Calculated properties

PaO2Br (space group Cmcm)
functional: r2SCAN
electronic permittivity: 4.33
lowest optical vibration at Γ: 37 cm⁻¹
highest vibration at Γ, with the longitudinal shift: 774 cm⁻¹
mean frequency of the polar vibrations: 159 cm⁻¹

tetragonal Cs2VOCl5 (space group I4mm)
functional: an independent-particle absorption spectrum (r2SCAN, shifted to HSE06's gap)
electronic permittivity by independent particles: 3.39
calculated height of the onset of absorption above the band gap: 0.24 eV

orthorhombic CsZnPO4 (space group Pnma)
functional: r2SCAN+rVV10
volume: 16.3 Å³ per atom
lab value: volume 16.92 Å³/atom (diffraction)

L-SbOF (space group Pnma)
functional: r2SCAN+D4
volume: 18.3 Å³ per atom
lab value: volume 16.62 Å³/atom (diffraction)

CsKAu (space group Pnma), pH: 7
functional: a Pourbaix diagram (r2SCAN, with tabulated energies of ions and oxides)
driving force to decompose in water at pH 7 and 1.23 V: 2.55 eV per atom
share of its atoms other than O and H that dissolve or leave as gas at pH 7 and 1.23 V: 67 %
volume of the solids with oxygen that it turns into at pH 7 and 1.23 V, over its own: 0.0

γ-AgI
functional: r2SCAN+rVV10
largest coupling of a longitudinal thickness vibration: 2.9 %
largest longitudinal piezoelectric strain coefficient: 20.7 pC/N
largest longitudinal piezoelectric stress coefficient: 0.26 C/m²
largest longitudinal piezoelectric voltage coefficient: 320.8 mV m/N
hydrostatic piezoelectric coefficient: 0.0 pC/N
largest piezoelectric shear coefficient: 35.8 pC/N

hexagonal ThRu3Si2 (space group P6/mmm)
functional: PBE
volume: 16.6 Å³ per atom

triclinic NbSe2Cl2 (space group P-1)
functional: r2SCAN+rVV10, averaged at 300 K
mean hole mass: 2.58 mₑ

cubic Sr6Mg2(CO4)(BO3)4 (space group Fd-3)
functional: r2SCAN
magnetic moment: 0.00 μB per atom

β-MoGe2
functional: r2SCAN
plasma energy in r2SCAN: 2.16 eV
resistivity at 300 K of a square wire 8 nm wide in r2SCAN: 38.9 μΩ cm
phonon-limited resistivity at 77 K by Ziman's formula in r2SCAN: 2.88 μΩ cm
rise of the phonon-limited resistivity with temperature at 300 K in r2SCAN: 0.38 % per K
Drude lifetime of the electrons at 300 K in r2SCAN: 39.2 fs
ratio of the highest to the lowest resistivity by direction in r2SCAN: 1.66

Li3Pd2ZnGe2 (space group P-4m2)
functional: r2SCAN
magnetic moment: 0.00 μB per atom

trigonal TlPb3Se3F (space group P3m1)
functional: r2SCAN with spin-orbit coupling
Rashba coefficient of the valence edge in r2SCAN: 1.78 eV Å
valley splitting of the valence edge in r2SCAN: 0.000 meV

monoclinic Pb2OS (space group P2_1/m)
functional: r2SCAN+rVV10
volume: 22.9 Å³ per atom

rhombohedral Li3LuF6 (space group R3)
functional: r2SCAN+rVV10
formation energy: -3.62 eV per atom

LiPd5Se (space group P4/mmm)
functional: r2SCAN
calculated band gap: 0.00 eV

Sc2IrPd (space group Fm-3m)
functional: r2SCAN
phonon-limited resistivity at 300 K: 6.4 μΩ cm

ilmenite NiTiO3 (space group R-3)
functional: r2SCAN+U
largest atomic moment: 1.66 μB
magnetisation: 0.00 T
lead of parallel spins over the best other order: -2 meV per magnetic atom
lab value: ordered moment 2.3 μB (for Ni, neutron diffraction), saturation moment per atom 0.446 μB (in a saturating field, 1.5 K, pulsed-field magnetisation)

monoclinic Ba2NdGaO5 (space group P2_1)
functional: r2SCAN
electronic permittivity: 3.81
lowest optical vibration at Γ: 48 cm⁻¹
highest vibration at Γ, with the longitudinal shift: 699 cm⁻¹
mean frequency of the polar vibrations: 94 cm⁻¹

cubic Li2SrAl (space group Fm-3m)
functional: linear response in PBEsol
electron-phonon coupling λ: 0.72

trigonal Tl2ZrF6 (space group P-3m1), gap: HSE06, wavelength: 180, thickness: 500
functional: r2SCAN+rVV10 with independent particles and HSE06's gap
electronic permittivity by independent particles: 3.12

tetragonal Lu2RhIr (space group P4/mmm)
functional: isotropic Eliashberg theory in PBEsol
superconducting temperature by isotropic Eliashberg theory: 0.0 K

hexagonal KCuTe (space group P6_3/mmc), temperature: 300
functional: Boltzmann equation in PET-MAD, on a structure that the potential relaxed and DFT didn't
mean lattice thermal conductivity at 300 K by the Boltzmann equation in a learned potential: 2.71 W/(m K)
lattice thermal conductivity in its best direction at 300 K by the Boltzmann equation in a learned potential: 3.41 W/(m K)
lattice thermal conductivity in its worst direction at 300 K by the Boltzmann equation in a learned potential: 1.31 W/(m K)
ratio of the best direction's lattice thermal conductivity to the worst's at 300 K by the Boltzmann equation in a learned potential: 2.60
mean lattice thermal conductivity with one isotope of each element at 300 K by the Boltzmann equation in a learned potential: 2.75 W/(m K)
mean width of the phonons, as a share of their frequency, at 300 K by the Boltzmann equation in a learned potential: 2.1 %

Na2Se2 (space group P63/mmc)
functional: r2SCAN+rVV10
lowest optical vibration: 47 cm⁻¹
highest vibration at Γ, with the longitudinal shift: 252 cm⁻¹
frequency of Na in step with its own copies: 162 cm⁻¹

ThPtSn (space group F-43m)
functional: r2SCAN
lattice thermal conductivity in its best direction at 300 K by the Boltzmann equation in r2SCAN: 4.09 W/(m K)
free path beyond which half of the heat is carried at 300 K by the Boltzmann equation in r2SCAN: 17.5 nm
mean lattice thermal conductivity with one isotope of each element at 300 K by the Boltzmann equation in r2SCAN: 4.16 W/(m K)
share of the heat-carrying phonons' scattering that is by four-phonon collisions at 300 K by the Boltzmann equation in r2SCAN: 10 %

trigonal CaZn2As2 (space group P-3m1)
functional: HSE06
formation energy: -0.78 eV per atom

monoclinic Be(N3)Br (space group C2/m)
functional: r2SCAN, of the electrons alone, at long wavelengths
birefringence: 0.247
refractive index: 1.704

CeTh2O6 (space group I4/mmm), temperature: 300
functional: Boltzmann equation in PBEsol
mean lattice thermal conductivity in PBEsol at 300 K: 10.6 W/(m K)

monoclinic SrCaSnO4 (space group P2_1)
functional: r2SCAN
density: 5.15 g/cm³
energy above competing phases: 47 meV/atom
cohesive energy: 5.29 eV/atom

CuSe2 (space group R-3m)
functional: r2SCAN
calculated band gap: 0.00 eV
lab value: CuSe2 (phase not stated): band gap 0 eV (a metal, no gap)

rhombohedral BiCrO3 (space group R3c)
functional: r2SCAN
largest atomic moment: 2.36 μB
magnetisation: 0.00 T
lead of parallel spins over the best other order: -24 meV per magnetic atom
lab value: BiCrO3 (C2/c): saturation moment per atom 0.01 μB (in a saturating field, approximate weak net moment of antiferromagnet, below 120 K); BiCrO3 (monoclinic distorted perovskite, C2/c): ordered moment 2.55 μB (powder, for Cr, neutron diffraction)

ScMoC2 (space group R3m)
functional: r2SCAN
volume: 11.3 Å³ per atom

CaSn2 (space group Cmcm)
functional: r2SCAN, from the optical spectrum
plasma energy of the free electrons: 6.04 eV